Calculated properties

hexagonal NaAlSi2C3 (space group P63/mmc) by an independent-particle absorption spectrum (r²SCAN+rVV10, shifted to HSE06's gap) => double refraction for 589 nm light 0.135, 589 nm refractive index 2.59, calculated optical absorption edge minus bandgap 0.73 eV
triclinic Rb7NaZn2O6 (space group P-1) by an independent-particle absorption spectrum (r²SCAN+rVV10, shifted to HSE06's gap) => double refraction for 589 nm light 0.069, 589 nm refractive index 1.80, calculated optical absorption edge minus bandgap 0.06 eV
monoclinic Si2P4O3F2 (space group P21) by an independent-particle absorption spectrum (r²SCAN+rVV10, shifted to HSE06's gap) => double refraction for 589 nm light 0.455, 589 nm refractive index 2.49, calculated optical absorption edge minus bandgap 0.05 eV
monoclinic KSbBr4 (space group P2/c) by an independent-particle absorption spectrum (r²SCAN+rVV10, shifted to HSE06's gap) => double refraction for 589 nm light 0.136, 589 nm refractive index 2.22, calculated optical absorption edge minus bandgap 0.17 eV
Hg4SbF5 (space group C2) by an independent-particle absorption spectrum (r²SCAN+rVV10, shifted to HSE06's gap) => double refraction for 589 nm light 1.413, 589 nm refractive index 2.83, calculated optical absorption edge minus bandgap 0.06 eV
Li2TcN3 (space group Cmc21) by an independent-particle absorption spectrum (r²SCAN, shifted to HSE06's gap) => double refraction for 589 nm light 0.207, 589 nm refractive index 2.87, calculated optical absorption edge minus bandgap 0.26 eV
tetragonal Ca11Si4O18S (space group I4/mmm) by an independent-particle absorption spectrum (r²SCAN, shifted to HSE06's gap) => double refraction for 589 nm light 0.015, 589 nm refractive index 1.77, calculated optical absorption edge minus bandgap 0.11 eV [measured: Ca11Si4O18S (jasmundite, I-4m2): refractive index 1.75 (at 589 nm)]
CdTiO3 (space group Pnma) by an independent-particle absorption spectrum (r²SCAN, shifted to HSE06's gap) => double refraction for 589 nm light 0.021, 589 nm refractive index 2.47, calculated optical absorption edge minus bandgap 0.21 eV
trigonal HgInGaSe2 (space group P3m1) by an independent-particle absorption spectrum (r²SCAN+rVV10, shifted to HSE06's gap) => double refraction for 589 nm light 0.231, 589 nm refractive index 3.14, calculated optical absorption edge minus bandgap 0.15 eV
K3BAs2 (space group C2/c) by an independent-particle absorption spectrum (r²SCAN+rVV10, shifted to HSE06's gap) => double refraction for 589 nm light 1.165, 589 nm refractive index 2.53, calculated optical absorption edge minus bandgap 0.52 eV
Ba2OI2 (space group Ibam) by an independent-particle absorption spectrum (r²SCAN+rVV10, shifted to HSE06's gap) => double refraction for 589 nm light 0.021, 589 nm refractive index 1.98, calculated optical absorption edge minus bandgap 0.86 eV
monoclinic LuWSe2Br3 (space group C2) by an independent-particle absorption spectrum (r²SCAN+rVV10, shifted to HSE06's gap) => double refraction for 589 nm light 0.559, 589 nm refractive index 2.73, calculated optical absorption edge minus bandgap 0.00 eV
orthorhombic Na2AuSb (space group Cmcm) by an independent-particle absorption spectrum (r²SCAN+rVV10, shifted to HSE06's gap) => double refraction for 589 nm light 2.487, 589 nm refractive index 4.17, calculated optical absorption edge minus bandgap 0.37 eV
orthorhombic tin monosulfide (SnS) (space group Cmc21) by an independent-particle absorption spectrum (r²SCAN+rVV10, shifted to HSE06's gap) => double refraction for 589 nm light 0.486, 589 nm refractive index 4.60, calculated optical absorption edge minus bandgap 0.01 eV [measured: SnS (orthorhombic): refractive index 3.6 (single crystal, infrared, extrapolated to zero wavelength, excluding lattice and free-carrier parts, infrared reflection)]
trigonal germanium nitride (Ge3N4) (space group P31c) by an independent-particle absorption spectrum (r²SCAN, shifted to HSE06's gap) => double refraction for 589 nm light 0.008, 589 nm refractive index 2.14, calculated optical absorption edge minus bandgap 0.56 eV [measured: Ge3N4 (Fd-3m): refractive index 2.4 (Brillouin scattering combined with laser ultrasonics)]
trigonal Li4CaSn4Te7 (space group P3m1) by an independent-particle absorption spectrum (r²SCAN+rVV10, shifted to HSE06's gap) => double refraction for 589 nm light 1.182, 589 nm refractive index 5.10, calculated optical absorption edge minus bandgap 0.19 eV
monoclinic magnesium tetraphosphide (MgP4) (space group P21/c) by an independent-particle absorption spectrum (r²SCAN+rVV10, shifted to HSE06's gap) => double refraction for 589 nm light 0.373, 589 nm refractive index 3.40, calculated optical absorption edge minus bandgap 0.66 eV
rhombohedral strontium orthoborate (Sr3(BO3)2) (space group R-3c) by an independent-particle absorption spectrum (r²SCAN+rVV10, shifted to HSE06's gap) => double refraction for 589 nm light 0.088, 589 nm refractive index 1.72, calculated optical absorption edge minus bandgap 0.67 eV
pyrochlore yttrium dititanate by an independent-particle absorption spectrum (r²SCAN, shifted to HSE06's gap) => double refraction for 589 nm light 0.000, 589 nm refractive index 2.25, calculated optical absorption edge minus bandgap 0.03 eV [measured: refractive index 2.34 (quoted bulk value)]
Rb2ZnO2 (space group I4/mmm) by an independent-particle absorption spectrum (r²SCAN+rVV10, shifted to HSE06's gap) => double refraction for 589 nm light 0.204, 589 nm refractive index 1.74, calculated optical absorption edge minus bandgap 0.92 eV
Cs2PtS2 (space group Immm) by an independent-particle absorption spectrum (r²SCAN+rVV10, shifted to HSE06's gap) => double refraction for 589 nm light 0.667, 589 nm refractive index 2.47, calculated optical absorption edge minus bandgap 0.40 eV
hexagonal CsScTe2 (space group P63/mmc), gap: own, wavelength: 589, thickness: 500 by r²SCAN+rVV10 => double refraction for 589 nm light 0.214
orthorhombic CaTiN2 (space group Pmmn) by an independent-particle absorption spectrum (r²SCAN+rVV10, shifted to HSE06's gap) => double refraction for 589 nm light 0.090, 589 nm refractive index 2.89, calculated optical absorption edge minus bandgap 0.05 eV
cubic Cs2Sn2S5 (space group P-43m) by an independent-particle absorption spectrum (r²SCAN+rVV10, shifted to HSE06's gap) => double refraction for 589 nm light 0.000, 589 nm refractive index 2.04, calculated optical absorption edge minus bandgap 0.20 eV